First-principles data

InAs; HSE; calculated band gap: 0.35 eV [experiment: band gap 0.36 eV]
NaCl-type GdAs; B3LYP; calculated least direct gap: 1.21 eV
Ba6BiB3S12 (space group P21/c, monoclinic); MS2; calculated least direct gap: 2.93 eV
orthorhombic LuFeO3 (space group Pnma); r2SCAN0; spin moment of Fe: 4.06 μB [experiment: LuFeO3 (P63cm): ordered moment 2.84 μB (for Fe, 6 K, neutron diffraction)]
Ba4B11O20F (space group Cmc21, orthorhombic); r2SCAN+D4; volume: 12.0 Å³ per atom [experiment: volume 12.04 Å³/atom (296 K, diffraction)]
NbRh3 (space group Pm-3m); vdW-DF2; isotropic shear modulus: 116 GPa; isotropic Young's modulus: 291 GPa; isotropic Poisson's ratio: 0.260; elastic constant C11: 318 GPa; elastic constant C12: 144 GPa; elastic constant C13: 144 GPa
B2 ScCu; r2SCAN+D3; lattice constant a: 3.212 Å [experiment: a = 3.257 Å (experimental lattice constant quoted from earlier work)]
hcp Tm; vdW-DF-cx; lattice constant a: 3.503 Å; lattice constant c: 5.435 Å [experiment: a = 3.53, c = 5.55 Å (293 K)]